We ran Stillinger-Weber (force field) on ordered ZnS0.5Te0.5 (P3m1) (+3% biaxial strain in the (0001) plane) and found that its mean atomic volume is 25.1 A^3/atom. As measured, BAs (F-43m) at ambient pressure has a volume of 13.63 Å³/atom (diffraction). When cubic BAs (F-43m) (at 12 GPa) is calculated with GGA-PBEsol, the mean atomic volume is 12.7 A^3/atom. When Ca2AsBr (R-3m) is calculated with GGA-PBEsol, the mean atomic volume is 27.4 A^3/atom. We ran PET-MAD-S 1.6 (machine-learned potential) on ordered Sc0.25Ga0.25Al0.5N (P4mm) (+1% uniaxial strain along [001]) and found that its mean atomic volume is 9.4 A^3/atom. When ordered Ge0.75Si0.25 (P-4m2) is calculated with r²SCAN, the mean atomic volume is 22.1 A^3/atom. As measured, CaCN2 (R-3m) at ambient pressure has a volume of 14.54 Å³/atom (diffraction). We ran GGA-PBEsol on CaCN2 (R-3m) (at 10 GPa) and found that its mean atomic volume is 12.7 A^3/atom. When gamma-TiAl (P4/mmm) (+3% biaxial strain in the (001) plane) is calculated with revPBE, the mean atomic volume is 17.0 A^3/atom. As measured, unstrained GeTe (Fm-3m) has a volume of 26.81 Å³/atom (diffraction). We ran r²SCAN on alpha-GeTe (R3m) (+1.6% biaxial strain in the (0001) plane) and found that its mean atomic volume is 28.3 A^3/atom. When ScInN2 (P3m1) is calculated with GGA-PBEsol, the mean atomic volume is 14.8 A^3/atom. We ran GGA-PBEsol on D022 VAl3 (at 3 GPa) and found that its mean atomic volume is 14.1 A^3/atom. When K4CdSb2 (R-3m) is calculated with LAK, the mean atomic volume is 46.1 A^3/atom. In the lab, LuTl3 (Pm-3m) shows a volume of 24.94 Å³/atom (diffraction). When LuTl3 (Pm-3m) is calculated with PW91, the mean atomic volume is 27.0 A^3/atom. As measured, unstrained TaC (Fm-3m) has a volume of 11.04 Å³/atom (diffraction). We ran r²SCAN on cubic TaC (+3.6% uniaxial strain along [001]) and found that its mean atomic volume is 11.4 A^3/atom. When B2 LiMg (Pm-3m) is calculated with PET-OMat-S (machine-learned potential), the mean atomic volume is 20.1 A^3/atom. When HfTiGe2Si2 (F222) is calculated with PET-MAD-S 1.6 (machine-learned potential), the mean atomic volume is 15.9 A^3/atom. When CuAl5 (P4/mmm) is calculated with SevenNet-l3i5 (machine-learned potential), the mean atomic volume is 15.5 A^3/atom.